Computed values

compound  space group  case  theory  remark  result  expt.
BeCd4SSe4  Imm2, no. 44  -  PBEsol  -  shear sound speed (polycrystalline) 1.864 km s⁻¹; Debye temperature from elastic constants 213.9 K  -
CuGa3Sb2Te2  P-4m2  on the lattice of CuGa3As2Te2  r2SCAN  -  average distance from each atom to its closest neighbor 2.513 angstrom; mean Sb-site bond distance (CN = 4) 2.543 angstrom  -
HfNi2P2  P-3m1, no. 164  -  r2SCAN  -  bulk modulus 177 GPa  -
MgZnS2  I-42d, no. 122  ε_[110] = +1%, uniaxial  PET-OMat-S (machine-learned potential)  without LO-TO splitting  highest Γ-point phonon frequency 336 cm^-1  -
Ga4PAs3  P-4m2, no. 115  -  rSCAN  -  calculated direct band gap 1.286 eV  Ga4PAs3 (alloy, F-43m): band gap 1.72 eV (film, photoluminescence)
Ti4Pt4Sn3Si  Amm2, no. 38  -  DD-RSH-CAM  -  calculated direct band gap 1.083 eV  -
defect stannite ZnIn2Se4  I-42m, no. 121  -  r2SCAN+rVV10  -  heat of formation -0.74 eV atom⁻¹  -
Pd5Ag3  Cmmm  +0.8% uniaxial strain along [010]  rMS-RPBEl  -  calculated energy band gap 0.00 eV  -
CdBe3S3Se  Pmm2, no. 25  ε_[100] = +3%, uniaxial  HSE06  -  unit cell dimension a 3.720 angstrom; b-axis lattice constant 3.610 angstrom; lattice constant c 10.52 angstrom; calculated density 3.698 g cm⁻³; average distance from each atom to its closest neighbor 2.201 angstrom; minimum first-shell distance around Cd 2.505 angstrom  -
Pb5SnTe6  C2/m, no. 12  -  HSE06  -  calculated direct band gap 0.925 eV; hole effective mass (harmonic mean over directions) 0.121 m_0  -
K3NaMoWO8  P3m1  -  PBEsol  -  lowest zone-center optical phonon frequency (negative if imaginary) -40.20 cm^-1  -
ZnAg5  P4/mmm, no. 123  -  mBEEF  -  average volume per atom 16.9 Å³ per atom  -